GGA-PBEsol gives ordered Ga0.5Al0.5As0.5P0.5 (Pmm2) (at 3 GPa) a lowest optical phonon at the zone centre (negative if imaginary) of 87.16 cm⁻¹, a mean electronic relative permittivity of 10.15 and a long-wavelength refractive index (mean over directions) of 3.186.
PBE+D3 gives Al3 As7 Ga1 In3 (R3m) (remark: doubtful: it includes the strain energy of another functional's geometry) a formation energy of -0.33 eV per atom.
PET-OMAD-S (machine-learned potential) predicts that ordered GaP0.5Sb0.5 (P-4m2) ((001)-plane biaxial strain: +2%) has a lowest optical phonon at the zone centre (negative if imaginary) of 74.89 cm⁻¹.
MACE-MPA-0 (machine-learned potential) predicts that Cu1 Ti1 (P6_3/mmc) has a formation energy of 0.33 eV per atom. As measured, Cu1 Ti1 (P4/nmm) has a formation enthalpy of -19.2 kJ/mol (powder, high-temperature calorimetry).
GGA-PBEsol gives Mg2 O7 Zn5 (Cm) ((001)-plane biaxial strain: +2.4%) a volume of 12.2 Å³ per atom.
GGA-PBE gives Si4 Ta1 Zr1 (F222) (using the TiTaSi4 cell parameters) a density of states within about 0.2 eV of the Fermi level of 0.193 states/eV per atom.
revPBE gives WNiSi (Amm2) (remark: doubtful: it includes the strain energy of another functional's geometry) a formation energy of -0.22 eV per atom.
GGA-PBE gives ordered W0.5Mo0.5N (P-6m2) ((0001)-plane biaxial strain: +1%) a density of states within about 0.2 eV of the Fermi level of 0.567 states/eV per atom, a mean Fermi velocity of 5.982 10⁵ m/s, an energy relative to the unstrained cell of 3.784 meV/atom and a mean in-plane stress, positive in tension of 6.144 GPa.